Calculated properties

Within DFT-LDA, CsSc(SeO$_3$)$_2$ [Pnma, no. 62] is found to have a volume of 16.1 Å³ per atom. Experimentally, it has a volume of 17.12 Å³/atom (298 K, diffraction).
RuSe$_2$ [Pa-3, no. 205] was studied in hybrid DFT (HSE06), where its calculated band gap equals 1.45 eV. Measurements on it find a band gap of 0.9 eV.
chalcopyrite CdSiAs$_2$ was studied in OFR2, where its energy of formation equals -0.16 eV per atom. In the lab, it shows a formation enthalpy of -74.5 kJ/mol.
hexagonal Sc$_3$In was studied in DFT (PBE), where its energy of formation equals -0.30 eV per atom.